DFT results

BiPd4BaP2 (P4/mmm), neutral palladium vacancy, 32 atoms/cell | rMS-RPBEl | average DOS within approximately ±0.4 eV of the Fermi level 0.542 states/eV per atom
WBa2O5 (Pnma), cerium at the barium position (site 1 of 2), 1/8 substitution | DFT (PBEsol) (remark: doubtful) | net spin magnetic moment per cell 1 Bohr magnetons | highest spin moment of any atom 0.880 Bohr magnetons
Pd2Pt2Ca2P3 (I-4m2), (100) surface plane, 4.1 Å slab | DFT (PBEsol) | surface formation energy 1.33 J m-2
Al2Zr6P (P-62m) | hybrid DFT (HSE06) (remark: doubtful: it includes the strain energy of another functional's geometry) | heat of formation -0.71 eV atom⁻¹
Ru3TaTi2 (Cmmm), (100) surface plane, 8.7 Å slab | DFT (PBEsol) | surface formation energy 2.61 J m-2
Cs2IrClBr5 (I4mm), neutral Cl-on-Br antisite (site 2 of 2), 36-atom cell | DFT (r2SCAN) | average outward relaxation of the first-neighbor shell around the defect 0.013 Å | maximum atomic displacement in the host lattice 0.054 Å
PtRuW2 (I4/mmm), (100) surface plane, 5.8 Å slab | r2SCAN+SOC | surface formation energy 3.50 J m-2
SnSr2, (001)-oriented slab, film thickness ~10 Å | DFT (r2SCAN) | electron affinity 2.24 eV
Nb5SiAs2 (I4/mcm), (100) surface, 10.0 Å film | hybrid DFT (HSE06) (remark: doubtful: it includes the strain energy of another functional's geometry) | surface formation energy 2.05 J m-2
Sn2Sc3Zr3 (Fmmm) | DFT (PBEsol) | average DOS within approximately ±0.4 eV of the Fermi level 1.214 states/eV per atom | G_VRH 39.89 GPa | polycrystalline Young's modulus (Hill) 104.2 GPa | maximum zone-centre vibrational frequency of the computational cell 231.7 cm^-1 | mixing energy relative to Sc3Sn and Zr3Sn in the Pm-3m structure 2.436 meV per atom | ν_VRH 0.306
Sn4Cu2Ag7Ni3 (Pm) | DFT (r2SCAN) | average DOS within approximately ±0.4 eV of the Fermi level 0.379 states/eV per atom
AuAgFr2Cl6 (I4/mmm) | DFT (r2SCAN) | atomic volume 30.5 Å^3/atom
CaMnRhP2 (I-4m2), (100) surface, 5.9 Å film | DFT (PBEsol) (remark: doubtful) | work function φ 3.94 eV
RhPd4Ni4 (I4/mmm), (110) surface, 16.8 Å film | DFT (r2SCAN) | surface formation energy 1.74 J m-2
Te2As2Se, neutral As-on-Se antisite in a sheet, 60-atom cell, from the pure elements | hybrid DFT (HSE06) (remark: doubtful: it includes the strain energy of another functional's geometry) | formation energy 1.26 eV
Ir3YB2 (P6/mmm) | rSCAN | average DOS within approximately ±0.4 eV of the Fermi level 0.325 states/eV per atom
PuK2Cl6 (C2/m), (001) surface plane, 12.0 Å slab | DFT (PBEsol) (remark: doubtful: the cells may differ in a second way, such as a distortion that only some of them made, so their differences needn't come from the stated change) | electron affinity 5.29 eV
HoVO4 (I41/a) | DFT (r2SCAN) | atomic volume 11.7 Å^3/atom [experiment: HoVO4 (I41/amd): volume 12.98 Å³/atom (diffraction)]
FeRuSrO6 (P312), (11-20) surface plane, 7.6 Å slab | r2SCAN+rVV10 | calculated band gap 0.43 eV
Si, substitutional iron, 1/32 substitution | DFT (r2SCAN) | cell parameter a 5.423 Å | mean dopant-site bond length (CN = 4) 2.256 Å | lattice volume change on a per-atom basis -0.949 %
CoAg (P-3m1), Cd substituting for Ag (site 3 of 3), 4.17% Cd | DFT (PBEsol) | average DOS within approximately ±0.4 eV of the Fermi level 0.836 states/eV per atom | near-E_F spin polarization -56.91 % | net spin magnetic moment per cell 38.42 Bohr magnetons | highest spin moment of any atom 1.721 Bohr magnetons
ordered W0.5Mo1.5C (P2), neutral interstitial oxygen atom, 24 atoms/cell | DFT (r2SCAN) | average DOS within approximately ±0.4 eV of the Fermi level 0.544 states/eV per atom
Al2GaCa2 (C2/m), (010) surface plane, 4.5 Å slab | DFT-LDA (remark: doubtful: it includes the strain energy of another functional's geometry) | surface formation energy 0.97 J m-2
AuNb2C (Cmcm) | DFT (r2SCAN) | cell parameter a 3.167 Å | cell length b 5.481 Å | unit cell dimension c 13.80 Å | mass per unit volume 10.94 g cm⁻³ | nearest-neighbor distance averaged over all atoms 2.361 Å | mean Au–neighbor distance (12 nearest neighbors) 3.039 Å